First-principles data

OFR2 gives tetragonal MoZr2Si2 in P4/mbm, #127 a volume per atom of 16.9 Å^3/atom. r2SCAN+rVV10 gives monoclinic Mo2WSTeSe4 in Cm, #8 a volume per atom of 21.2 Å^3/atom. PET-OMAD-S+D3(BJ) (machine-learned potential) gives monoclinic GaIn3TeSe2S in Pm, #6 a volume per atom of 26.9 Å^3/atom. DFT-PBEsol predicts that monoclinic ZnMg5Be2S8 in C2, #5 (remark: doubtful: it relaxed to a cell whose proportions differ from the given one's by over 8%) has a volume per atom of 19.7 Å^3/atom. DFT-r2SCAN predicts that orthorhombic Sc2FeSi2 in Immm, #71 has a volume per atom of 15.9 Å^3/atom. DFT-PBEsol predicts that NiB in Pnma has a volume per atom of 7.9 Å^3/atom. When NiB (Cmcm) is measured, the volume is 8.02 Å³/atom (diffraction). r2SCAN+D3(BJ) gives monoclinic NbTaS4 in Pm, #6 a volume per atom of 19.4 Å^3/atom. DFT-r2SCAN gives ZnHgGeTe4 in C2 a volume per atom of 32.1 Å^3/atom.